Calculated properties

Within r2SCAN+U, Na2MnCl4 (Pbam) is found to have a volume of 22.6 Å³ per atom. Experimentally, it has a volume of 22.66 Å³/atom (diffraction).

the Ti-Ni-Be compound TiNi2Be (Fm-3m, No. 225) was studied in r2SCAN, where its bulk modulus equals 184 GPa.

Within r2SCAN, Ca2YRuO6 (calcium yttrium ruthenium oxide) (Cmc2_1, No. 36) is found to have a density of 4.40 g/cm³, an energy above competing phases of 168 meV/atom and a cohesive energy of 5.73 eV/atom.

Within PBE against the same mixture, Li2CdCl4 (lithium cadmium chloride) (P2_1/m, No. 11) (compare: mixture) is found to have an energy in PBE above the mixture of its competing phases of 26 meV per atom.